First-principles data

Cu2MoO4 (P4/nbm, tetragonal) by r²SCAN+U → cell volume per atom 13.4 A^3/atom
Bi2InO5 (Pnma, orthorhombic) by DFT (r2SCAN) → theoretical E_gap 0.00 eV
NiPtO3 (C2/m, monoclinic) by r²SCAN+U → MFP above which phonons contribute half of κL at room temperature from the Boltzmann transport equation with r²SCAN+U 40.9 nm, 4-phonon to total scattering rate ratio τ_4ph⁻¹/τ_tot⁻¹ for heat-carrying modes (phonon BTE, r2SCAN+U, 300 K) 7.8 %
SiO2 (Fddd, orthorhombic) by DFT (r2SCAN) → cell volume per atom 11.5 A^3/atom [lab value: SiO2 (P3221): volume = 12.56 Å³/atom (diffraction)]